First-principles data

Formula  Symmetry  Case  measured  Functional  Ionization energy [eV]
chalcopyrite CuInSe2  I-42d, No. 122  (110)-oriented surface, 6.1 Å film  CuInSe2 (I-42d): ionisation energy = 5.65 eV (single crystal, (011) face, photoelectron spectroscopy)  DFT (PBEsol)  5.16